DFT results

NiRu$_2$ (P6$_3$/mmc) by GGA-PBEsol (remark: without LO-TO splitting) => top optical phonon 284 cm-1
Ga$_2$AgLiO$_4$ (P3m1), uniaxial strain ∥ [0001]: +2.4% by GGA-PBEsol => energy relative to the unstrained cell 2.339 meV/atom, uniaxial stress, positive in tension 2.792 GPa
c-HfO$_2$ by GGA-PBE => volume 11.0 Å³/atom; vs measured: volume = 11.15 Å³/atom (diffraction)
AlGaN$_2$ (P3m1) by GW (G0W0@PBE) => theoretical band gap 4.13 eV